Simulation summary

Sc3GaO6 (space group R3, No. 146) / PET-MAD-S 1.6 (machine-learned potential) / mean atomic volume: 11.2 Å³/atom
NdOCl (space group Cmme, No. 67) / DFT (PBE) / mean atomic volume: 18.6 Å³/atom; vs observed: NdOCl (P4/nmm): volume 18.25 Å³/atom (diffraction)
rock-salt BaS, +1% biaxial strain in the (001) plane / SevenNet-l3i5 (machine-learned potential) / mean atomic volume: 34.2 Å³/atom; vs observed: unstrained BaS (Fm-3m): volume 32.58 Å³/atom (diffraction)
Ni5Zn2Al3 (space group P4/mmm, No. 123), +2% biaxial strain in the (100) plane / DFT (PBE) / mean atomic volume: 12.3 Å³/atom
Zn4S3Se (space group P3m1, No. 156) / DFT (PBEsol) / mean atomic volume: 19.9 Å³/atom
In2TeS (space group Ima2, No. 46), at 4 GPa / r2SCAN meta-GGA / mean atomic volume: 26.4 Å³/atom
IrNiSi4 (space group P4/mmm, No. 123) / PET-OMat-S (machine-learned potential) / mean atomic volume: 14.4 Å³/atom
WTeO6 (space group P4mm) / DFT-LDA / mean atomic volume: 13.4 Å³/atom
NiSi2 (space group Fm-3m, No. 225), -1% uniaxial strain along [110] / GFN1-xTB (tight binding) / mean atomic volume: 15.1 Å³/atom; vs observed: unstrained NiSi2 (Fm-3m): volume 13.17 Å³/atom (diffraction)
HfMo2CN2 (space group P3m1, No. 156) / DFT (PBE) / mean atomic volume: 10.9 Å³/atom
In4Ga4SSe7 (space group Pm, No. 6) / PET-MAD-S 1.6+D3(BJ) (machine-learned potential) / mean atomic volume: 26.3 Å³/atom
Bi4TeSe3 (space group R-3m, No. 166), +2% biaxial strain in the (0001) plane / DFT-LDA / mean atomic volume: 28.2 Å³/atom
NiAl5 (space group C2/m, No. 12), +1.5% biaxial strain in the (001) plane / DFT (PBEsol) / mean atomic volume: 14.9 Å³/atom
VTiCN (space group R3m, No. 160), +1% uniaxial strain along [1-100] / DFT (PBEsol) / mean atomic volume: 9.1 Å³/atom
LuGa2AlO6 (space group Cm, No. 8) / SevenNet-l3i5 (machine-learned potential) / mean atomic volume: 11.8 Å³/atom
SrAg2 (space group Imma, No. 74), +1% biaxial strain in the (001) plane / SevenNet-l3i5 (machine-learned potential) / mean atomic volume: 26.8 Å³/atom; vs observed: unstrained SrAg2 (Imma): volume 25.57 Å³/atom (diffraction)
perovskite MgGeO3 (space group Pnma, No. 62), -0.5% biaxial strain in the (001) plane / DFT (PBEsol) / mean atomic volume: 9.2 Å³/atom; vs observed: unstrained MgGeO3 (C2/c): volume 10.88 Å³/atom (293 K, diffraction)
Zr2V3N5 (space group R-3m) / DFT (PBE) / mean atomic volume: 10.1 Å³/atom
Sn (space group Pm-3m, No. 221) / rev-vdW-DF2 / mean atomic volume: 28.9 Å³/atom; vs observed: Sn (I41/amd): volume 27.06 Å³/atom (298 K, diffraction)
VSe (space group Fm-3m, No. 225) / DFT-LDA (remark: not the ground state) / mean atomic volume: 17.0 Å³/atom; vs observed: VSe (P63/mmc): volume 16.59 Å³/atom (diffraction)
InTaAs2Cl2 (space group Pm, No. 6) / PBE+D3(BJ) / mean atomic volume: 25.6 Å³/atom
β-LiAsSe2 / DFT (PBEsol) / mean atomic volume: 20.7 Å³/atom; vs observed: volume 21.74 Å³/atom (100 K, diffraction)
antiperovskite MgCNi3 / DFT-LDA / mean atomic volume: 10.4 Å³/atom
AlBN2 (space group Cm) / DFT-LDA / mean atomic volume: 8.9 Å³/atom
SnGe (space group F-43m, No. 216) / DFT-LDA / mean atomic volume: 27.6 Å³/atom
Bi3N5 (space group Imm2, No. 44) / DFT-LDA / mean atomic volume: 14.5 Å³/atom
CoNi2Si6 (space group P-3m1, No. 164) / SevenNet-0 (machine-learned potential) / mean atomic volume: 13.2 Å³/atom
Ba3Mn2O8 (space group R-3m, No. 166), +0.5% uniaxial strain along [0001] / SevenNet-l3i5 (machine-learned potential) / mean atomic volume: 16.3 Å³/atom; vs observed: unstrained Ba3Mn2O8 (R-3m): volume 15.53 Å³/atom (295 K, diffraction)
Eu2HfTiO6 (space group Fm-3m, No. 225) / PBE+U / mean atomic volume: 13.2 Å³/atom
InGaAl2P4 (space group P3m1, No. 156) / GFN1-xTB (tight binding) / mean atomic volume: 22.8 Å³/atom
MgZn5O6 (space group R3), +2% biaxial strain in the (0001) plane / DFT (PBEsol) / mean atomic volume: 12.1 Å³/atom
Zn6SeTe5 (space group P3m1, No. 156), +1% uniaxial strain along [1-100] / PET-OMAD-S+D3(BJ) (machine-learned potential) / mean atomic volume: 26.2 Å³/atom